First-principles data

Formula	Symmetry	System	Functional	Remark	Result	lab value
cubic vacancy-ordered double perovskite rubidium hexaiodotellurate(IV)	-	-	HSE06	-	formation energy -0.84 eV per atom	-
Hf2Au	I4/mmm	-	PBE+D3	-	lattice constant a 3.215 Å; lattice constant c 11.621 Å	a = 3.231, c = 11.606 Å (C11b)
orthorhombic SiS2	Ibam	-	r²SCAN+D3	-	lattice constant a 5.499 Å; lattice constant b 9.601 Å; lattice constant c 5.517 Å	a = 5.564 Å (structure determination, on the paper's own axes)
EuOs4Sb12	Im-3	-	B3LYP	-	volume 25.1 Å³ per atom	-
lutetium nickel borocarbide	I4/mmm	-	r²SCAN	-	elastic constant C33 337 GPa; elastic constant C44 61.8 GPa; elastic constant C66 156 GPa	C33 306.8 GPa (77 K, ultrasonic phase method), C44 59.7 GPa (77 K, ultrasonic phase method), C66 157.1 GPa (77 K, ultrasonic phase method)
RuGa2	Fddd	-	LAK	-	lattice constant a 4.781 Å; lattice constant b 8.326 Å; lattice constant c 8.778 Å	a = 8.19, c = 8.712 Å (orthorhombic TiSi2 type, ceramic, powder XRD, on the paper's own axes)
monoclinic tungstia	P2_1/c	-	HSE06+D3	-	formation energy -2.04 eV per atom	formation enthalpy -842.9 kJ/mol, or -2.184 eV/atom
hexagonal close-packed zirconium	-	-	HSEsol	-	Debye temperature 327 K	Debye temperature 291 K (low-temperature value)
spinel zinc gallium oxide	-	geometry optimized with r2SCAN	mTASK	-	theoretical least direct gap 4.46 eV	-
green phase Er-211	-	-	r²SCAN+U	in its own antiferromagnetic order; 4f moments left out	net magnetic moment 0.00 μB per atom	-
rubidium iron molybdate	P-3m1	-	vdW-DF-cx	-	lattice constant a 5.714 Å; lattice constant c 7.393 Å	a = 5.69, c = 7.48 Å
chalcopyrite cadmium silicon diarsenide	-	-	r²SCAN0	-	static dielectric constant 11.9	-
geikielite (magnesium titanium trioxide)	-	-	r²SCAN	-	electronic permittivity 4.34	-
Ti5Ge3	P6_3/mcm	-	AM05	-	net magnetic moment 0.00 μB per atom	-
CeB6	Pm-3m	-	BLYP	-	bulk modulus 159 GPa	bulk modulus 166 GPa (simple cubic hexaboride, 300 K, x-ray diffraction under pressure)
NaAlGe	P4/nmm	-	r²SCAN+D4	-	lattice constant a 4.133 Å; lattice constant c 7.322 Å	a = 4.164, c = 7.427 Å (diffraction)
hauerite (manganese disulphide)	-	-	vdW-DF3-opt2	-	isotropic shear modulus 106 GPa; isotropic Young's modulus 257 GPa; isotropic Poisson's ratio 0.213; elastic constant C11 362 GPa; elastic constant C12 42.5 GPa; elastic constant C13 42.5 GPa	-
9R-barium ruthenium trioxide	-	-	vdW-DF3-opt2	the same as without the splitting, since it is a metal in vdW-DF3-opt2	highest phonon at Γ with LO-TO splitting 657 cm⁻¹	-
alpha-germanium(II) telluride	-	-	vdW-DF3-opt2	-	lattice constant a 4.205 Å; lattice constant c 10.734 Å	a = 4.173, c = 10.691 Å (300 K, diffraction)
cotunnite-type plumbous bromide	Pnma	-	LDA	-	volume 28.3 Å³ per atom	volume 30.34 Å³/atom (diffraction)
A15 Ti3Ir	Pm-3n	-	HSEsol	-	formation energy -0.64 eV per atom	-
Ba5In4Te4S7	Imm2	-	LDA	-	formation energy -1.35 eV per atom	-
Nd3Ni13B2	P6/mmm	-	optB86b-vdW	-	lattice constant a 4.994 Å; lattice constant c 10.876 Å	a = 5.005, c = 10.904 Å (hexagonal, X-ray diffraction)
Ti3SiC2	P63/mmc	-	r²SCAN	-	formation energy -0.93 eV per atom	-
CaSnSiO5	C2/c	geometry: r2SCAN-rVV10	r²SCAN	of the electrons alone, at long wavelengths	refractive index 1.79; birefringence 0.0478	refractive index 1.784 (malayaite, at 589 nm, single value given for biaxial mineral)
BaTiSi3O9	P-6c2	-	r²SCAN0	-	theoretical least direct gap 6.28 eV	-
YbFe2O4	R-3m	-	r²SCAN0	-	lattice constant a 3.452 Å; lattice constant c 24.718 Å	a = 3.452 Å ((1,1)-type)
rock-salt titanium(III) nitride	Fm-3m	-	PBE	-	elastic constant C33 583 GPa; elastic constant C44 164 GPa; elastic constant C66 164 GPa	C44 163 GPa (cubic)
Sr2Nb2O7	Cmc21	-	revPBE	-	lattice constant a 3.979 Å; lattice constant b 27.530 Å; lattice constant c 5.887 Å	a = 3.933, b = 26.726, c = 5.683 Å (on the paper's own axes)
Rb2Cu2TiS4	P4_2/mcm	-	LDA	-	theoretical band gap 1.53 eV	band gap 2.19 eV (optical absorption)
γ-disilver tungstate	Fd-3m	-	vdW-DF2	-	lattice constant a 9.667 Å	a = 9.335 Å (powder X-ray diffraction)
Mo5Ge3	P63/mcm	-	r²SCAN	-	spin moment of Mo 0.17 μB	-